{"compound": "delafossite copper gallium oxide", "system": "-0.8% uniaxial deformation along [0001]", "method": "LDA", "remark": "without LO-TO splitting", "top optical phonon [cm-1]": 745, "expt.": "unstrained CuGaO2 (rhombohedral delafossite, R-3m): highest zone-centre phonon = 729 cm⁻¹ (Raman spectroscopy)"}
{"compound": "orthorhombic cesium peroxide (CsO)", "space_group": "No. 71", "method": "LDA", "mean electron mass [m_e]": 0.53}
{"compound": "K4AuHCl2", "space_group": "P2/m", "method": "MACE-MPA-0 (machine-learned potential)", "remark": "without LO-TO splitting", "top optical phonon [cm-1]": 429}
{"compound": "orthorhombic Ru2WNbTa2", "space_group": "No. 65", "system": "+3% uniaxial deformation along [001], cell otherwise fixed", "method": "PBEsol", "remark": "without LO-TO splitting", "top optical phonon [cm-1]": 228}
{"compound": "rhombohedral AlCdSbSe", "space_group": "No. 160", "method": "PET-OMat-S (machine-learned potential)", "volume [Å³/atom]": 29.9}
{"compound": "tetragonal Al2ZnMo", "space_group": "No. 119", "method": "HSE06", "remark": "doubtful: it includes the strain energy of another functional's geometry", "energy of formation [eV/atom]": -0.31}
{"compound": "BaCa2As2", "space_group": "P-3m1", "method": "r2SCAN", "density [g/cm³]": 3.694, "mean distance to the nearest neighbour [Å]": 3.052, "lattice constant a [Å]": 4.881, "lattice constant c [Å]": 8.003, "mean distance from the As site to its 4 nearest neighbours [Å]": 2.970}
{"compound": "rhombohedral Sn4PdCo2", "space_group": "No. 166", "system": "(0001) biaxial strain, ε = +0.75%", "method": "r2SCAN+SOC", "theoretical band gap [eV]": 0.00}